DFT results

DFT-r2SCAN predicts that Ga4NbO8 (gallium niobium oxide) (C2/m) has an average volume per atom of 11.5 Å³ per atom.
DFT-r2SCAN gives As2 Ba1 O1 Ti2 (P4/mmm) an average volume per atom of 20.1 Å³ per atom.
r²SCAN+rVV10 predicts that BiInS2 (C2/m) has an average volume per atom of 26.6 Å³ per atom.
r²SCAN+rVV10 predicts that Ag1 As1 In2 Se2 (I-4m2) has an average volume per atom of 27.8 Å³ per atom.
r²SCAN+rVV10 predicts that Hg2CdS3 (mercury cadmium sulfide) (Cc) has an average volume per atom of 25.4 Å³ per atom.
As measured, Sc3RhC4 (C2/m) has a volume of 11.55 Å³/atom (diffraction). DFT-r2SCAN predicts that Sc3RhC4 (Immm) has an average volume per atom of 11.6 Å³ per atom.
r²SCAN+rVV10 predicts that I7 Nb3 Te1 (P6_3mc) has an average volume per atom of 32.2 Å³ per atom.
r²SCAN+rVV10 gives SrFeB (strontium iron boride) (P4/nmm) an average volume per atom of 20.0 Å³ per atom.
r²SCAN+rVV10 predicts that Br1 Te2 Tl1 U1 (P2_1/m) has an average volume per atom of 37.1 Å³ per atom.
DFT-r2SCAN gives a random alloy of Pt3In0.5Zn0.5 (Pm-3m) an average volume per atom of 15.5 Å³ per atom.
DFT-r2SCAN predicts that a random alloy of Ta1.5Nb0.5Se3 (P21/m) has an average volume per atom of 20.6 Å³ per atom.
r²SCAN+rVV10 predicts that Ca2Ni (C2/m) has an average volume per atom of 28.6 Å³ per atom.
DFT-r2SCAN gives a random alloy of CaIr0.5Pt0.5O3 (Cmcm) an average volume per atom of 11.4 Å³ per atom.
r²SCAN+rVV10 predicts that BaTaSe3 (barium tantalum selenide) (P6_3/mmc) has an average volume per atom of 26.1 Å³ per atom.
r²SCAN+rVV10 gives a random alloy of Hf0.762W0.238Se2 (P-3m1) an average volume per atom of 24.2 Å³ per atom.
r²SCAN+rVV10 predicts that a random alloy of Pb0.756Sr0.244Se (Fm-3m) has an average volume per atom of 29.4 Å³ per atom.
r²SCAN+rVV10 gives Bi3 Cl7 Se1 (P3m1) an average volume per atom of 30.7 Å³ per atom.
DFT-r2SCAN gives ThCr2Si2-type PrCo2P2 an average volume per atom of 15.4 Å³ per atom.
r²SCAN+rVV10 predicts that a random alloy of Bi2Ge0.25Mn0.75Te4 (R-3m) has an average volume per atom of 32.0 Å³ per atom.
r²SCAN+U+rVV10 gives CaFe2Cl6 (calcium iron chloride) (C2/m) an average volume per atom of 23.6 Å³ per atom.
DFT-r2SCAN predicts that a random alloy of Gd0.75Y1.25WO6 (P212121) has an average volume per atom of 13.2 Å³ per atom.
DFT-r2SCAN gives CuMg9O10 (copper magnesium oxide) (C2/m) an average volume per atom of 9.3 Å³ per atom.
r²SCAN+rVV10 gives a random alloy of Sn0.762Mo0.238S2 (P-3m1) an average volume per atom of 22.4 Å³ per atom.
DFT-r2SCAN predicts that a random alloy of In0.1Sc0.9TaO4 (P2/c) has an average volume per atom of 11.7 Å³ per atom.
In experiments on Si3N4 (P63/m), the volume is 10.39 Å³/atom (150 K, diffraction). DFT-r2SCAN predicts that spinel Si3N4 has an average volume per atom of 8.2 Å³ per atom.
r²SCAN+rVV10 predicts that Ge1 Mg2 Se4 (I-42m) has an average volume per atom of 26.2 Å³ per atom.
r²SCAN+U gives a random alloy of V0.35Ti0.65O2 (Pnma) an average volume per atom of 11.2 Å³ per atom.
In the lab, WN (P-6m2) shows a volume of 10.23 Å³/atom (diffraction). DFT-r2SCAN predicts that WN (Cm) has an average volume per atom of 10.9 Å³ per atom.
DFT-r2SCAN predicts that ordered Hg0.2Cd0.8O (I4/m) has an average volume per atom of 13.3 Å³ per atom.
r²SCAN+rVV10 gives a random alloy of MgTe0.75Se0.25 (P63mc) an average volume per atom of 31.4 Å³ per atom.
Experiment gives B2 Co3 O6 (Pnnm) a volume of 9.49 Å³/atom (diffraction). r²SCAN+U predicts that B2 Co3 O6 (Pnnm) has an average volume per atom of 9.5 Å³ per atom.
DFT-r2SCAN predicts that a random alloy of Ru0.5Co0.5Si (P2_13) (remark: Its Co was calculated without spin, though such an ion may have a moment. In our three tests the state with spin was the lower, so these values may be a wrong state's) has an average volume per atom of 11.9 Å³ per atom.